Calculated properties

compound, space group, system, lab value, theory, remark, VBM depth below vacuum [eV]
rutile GeO2, P42/mnm, "(101) surface, 4.8 Å film", -, r²SCAN, -, 8.55
zinc-blende GaSb, F-43m, "(110) surface, 8.8 Å film", ionisation energy 4.91 eV ((110) face), PBE, -, 4.56
SnZnSi2O6, C2/c, "(001) surface, 10.2 Å film", -, r²SCAN, -, 6.23
cubic BAs, F-43m, "(110) surface, 15.2 Å film", -, r2SCAN+D3(BJ), -, 5.29
YTaO4, I-4m2, "(100) surface, 4.0 Å film", -, PBE, -, 7.00
2H-SnS2, P-3m1, "sheet, 1 layer", "SnS2 (P-3m1): ionisation energy 6.44 eV (single crystal, 300 K, slight surface contamination, possible band bending, XPS)", LDA, -, 6.85
monoclinic In₂Al₂PAs₃ (010) surface, Cm, 6.2 Å film, -, LDA, -, 5.30
rhombohedral GeSb₂Se₄, R3m, "2D sheet, 1 layer", -, LDA, doubtful, 5.10
tetragonal NaZnSb (sodium zinc antimonide), P4/nmm, "(100) surface, 8.8 Å film", -, WC, -, 3.23
diaspore-type HGaO₂ (010) surface, -, 4.5 Å film, -, PBEsol, -, 8.42
3R-molybdenum disulfide, R3m, "2D sheet, 2 layers", "MoS2 (2H monolayer, P63/mmc): ionisation energy 6.02 eV (monolayer, UPS)", HSE06@PBE, doubtful, 5.66
ordered Cd₀.₂₅Zn₀.₇₅S, -, "(112̄0) slab, about 8 Å thick (on the ordered crystal's own axes), with Te for the outermost S", -, HSE06@PBE, -, 6.67
In2GaAs2Sb, P3m1, "(11-20) surface, 4.3 Å film", -, PBEsol, -, 5.09
tetragonal InAl₂Sb₃ (100) surface, I4̄m2, 8.9 Å film, -, r²SCAN, -, 4.97
cubic gallium phosphide (110) surface, -, 7.8 Å film, ionisation energy 6.01 eV ((110) face), LDA, -, 5.46
marcasite-type ruthenium diantimonide (010) surface, Pnnm, 13.3 Å film, -, LAK, -, 4.70
wurtzite AlSb, P63mc, "(11-20) surface, 8.7 Å film", AlSb (phase not stated): ionisation energy 5.22 eV (photothreshold), WC, -, 4.96
thortveitite-type indium disilicate (110) surface, -, 5.2 Å film, -, PBE+D3, -, 7.08
trigonal ordered InP₀.₅Sb₀.₅ (112̄0) surface, P3m1, 8.7 Å film, -, PBE, -, 4.94
cubic Cu₄OS (110) surface, P4̄3m, 6.4 Å film, -, PBEsol, -, 5.27
chalcopyrite silver gallium sulfide (110) surface, I4̄2d, 10.0 Å film, -, r²SCAN, -, 6.17
wurtzite InP, P63mc, "(11-20) surface, 14.7 Å film", InP (F-43m): ionisation energy 5.75 eV, PBEsol, -, 5.23
monoclinic ordered Zr₀.₅Ti₀.₅O₂ (010) surface, Pc, 14.9 Å film, -, PBEsol, -, 7.17
NaAgClBr, R3m, "(11-20) surface, 6.1 Å film", -, HSE06@PBE, -, 6.34